DFT results

Pt3Ir5 in #123
functional: r2SCAN
remark: without LO-TO splitting
highest zone-center phonon: 196 cm⁻¹

InPd5As in P4/mmm
functional: MACE-MPA-0 (machine-learned potential)
volume: 16.7 Å³ per atom

Al2GaP2Sb in #119, under uniaxial strain of -3.6% in the [001] direction, other dimensions fixed
functional: mTASK
calculated smallest direct gap: 1.771 eV

ZnRhY in #63
functional: HISS
calculated band gap: 0.00 eV

Mg2NaRbAs2 in #99
functional: mBJ
calculated band gap: 2.11 eV

Al4P2AsSb in #38, under biaxial strain of +1.5% in the (001) plane
functional: r2SCAN
volume: 23.5 Å³ per atom

L12 PtFe3, biaxially strained by +2.4% in the (110) plane, cell otherwise fixed
functional: r²SCAN+rVV10
calculated band gap: 0.00 eV

ordered W0.5Mo1.5Nb in #123
functional: PET-OMAD-S (machine-learned potential)
bulk modulus: 226 GPa

ordered Hg0.75Cd0.25S in #215
functional: r2SCAN
lowest optical phonon at the zone centre (negative if imaginary): 17.83 cm⁻¹

AlAg3La in #8
functional: HSE06
calculated band gap: 0.00 eV

Ni2Nb in #63
functional: PBEsol
lowest optical phonon at the zone centre (negative if imaginary): 66.87 cm⁻¹

CdCu2GeS2Se2 in #42
functional: HISS
lowest optical phonon at the zone centre (negative if imaginary): 58.51 cm⁻¹

Zn2PBr in #122
functional: PET-OMat-S (machine-learned potential)
elastic constant C44: 17.21 GPa
Poisson's ratio (Hill average): 0.319
longitudinal speed of sound in a polycrystal: 3.793 km/s
transverse speed of sound in a polycrystal: 1.956 km/s
elastic Debye temperature: 224.8 K

Mn3HgS2Te2 in #160, cell parameters taken from HgZn3S2Te2
functional: r²SCAN+rVV10
magnetic moment: 1.85 μB per atom

ZnMg5O6 in #123, pressurized to 3 GPa
functional: PET-MAD-S 1.6 (machine-learned potential)
volume: 9.2 Å³ per atom

GeSSe in I212121
functional: r2SCAN
bulk modulus: 22 GPa

ordered PbS0.5Se0.5 in #166
functional: HSE06
calculated smallest direct gap: 0.846 eV
experiment: PbS0.5Se0.5 (alloy, Fm-3m): band gap = 0.33 eV (300 K)

Cu4YCa in #216
functional: PBEsol
bulk modulus: 87 GPa

AlGa2BSb4 in #156
functional: OFR2
density of states within about 0.2 eV of the Fermi level: 0.039 states/eV per atom

SnInZn2Ba in #119, cell parameters taken from BaAu2InSn
functional: PBEsol
phonon-limited resistivity at 300 K: 22.2 μΩ cm

W5Ta4 in #164
functional: PET-OMat-S (machine-learned potential)
bulk modulus: 243 GPa

ZrPS in #129
functional: PBEsol
formation energy: -1.39 eV per atom

TiHf3Zr4Ge4 in #121
functional: PET-MAD-S 1.6 (machine-learned potential)
bulk modulus: 108 GPa

AuCa2O2Br in #166
functional: BEEF-vdW
shear modulus (Hill average): 21.96 GPa
Young's modulus (Hill average): 58.10 GPa
elastic constant C11: 90.65 GPa
elastic constant C12: 42.29 GPa
elastic constant C13: 30.83 GPa

TaRu4CN4 in P3m1, on the lattice of TaMo4CN4
functional: mBEEF
density of states within about 0.2 eV of the Fermi level: 0.759 states/eV per atom

AuLiH2 in #166, under uniaxial strain of +3% in the [0001] direction, other dimensions fixed
functional: mBEEF
energy relative to the unstrained cell: 1.435 meV/atom
uniaxial stress, positive in tension: 2.710 GPa

ZrTiY in #156, cell parameters taken from YScZr
functional: r2SCAN
lowest optical phonon at the zone centre (negative if imaginary): 51.91 cm⁻¹

ordered Ga0.875Al0.125S in #156, uniaxial strain ∥ [11-20]: -1%
functional: r²SCAN+D3(BJ)
energy relative to the unstrained cell: 0.784 meV/atom
uniaxial stress, positive in tension: -1.175 GPa

Pb3CdSe2Te2 in R-3m
functional: HSE03
calculated band gap: 0.90 eV

YZnSbO in P4/nmm
functional: AM05
remark: doubtful: the gap is so narrow that the bands may be inverted
hole mass (harmonic mean over directions): 0.292 m_e

In4SbN3 in #221
functional: HSE06
calculated band gap: 0.00 eV

chalcopyrite copper indium telluride, biaxially strained by -1.5% in the (110) plane, cell otherwise fixed
functional: revM06
calculated band gap: 2.58 eV
experiment: unstrained CuInTe2 (chalcopyrite, I-42d): band gap = 0.95 eV (298 K)